1. YBiV2O8 (I-4m2): r2SCAN volume 14 Å³/atom
2. Y3LuSc4In2N10 (C2): PBEsol volume 13 Å³/atom
3. GaAl4P2As3 (Imm2): PET-OMat-S (machine-learned potential) volume 22 Å³/atom
4. Ba2MgO3 (C2/c): MACE-MPA-0 (machine-learned potential) volume 19 Å³/atom
5. CoPt (P-1): PBEsol volume 13 Å³/atom; vs experiment: CoPt (P4/mmm): volume 13.34 Å³/atom (diffraction)
6. AgSnSb (F-43m): HSE06 volume 26 Å³/atom
7. SrBiVO5 (P-1): PBEsol volume 16 Å³/atom
8. Pt3Ni (R-3m): r2SCAN volume 14 Å³/atom
9. SrMg3La2 (P4/mmm): PBEsol volume 32 Å³/atom
10. OsOBrCl (C2/c): rev-vdW-DF2 volume 20 Å³/atom
11. CaTiS3 (calcium titanium sulfide) (I4/mcm): MACE-MPA-0 (machine-learned potential) volume 21 Å³/atom
12. Zr3SnO8 (Immm): r2SCAN volume 13 Å³/atom
13. CoNi3Cu3 (Imm2): r2SCAN volume 11 Å³/atom
14. Ag5Pd3Al (Imm2): EAM (force field) volume 16 Å³/atom
15. LaAgAl4Ge2 (R-3m): PET-OMat-S (machine-learned potential) volume 21 Å³/atom
16. Zr3Ta3NiGe2 (P-62m): PET-OMat-S (machine-learned potential) volume 18 Å³/atom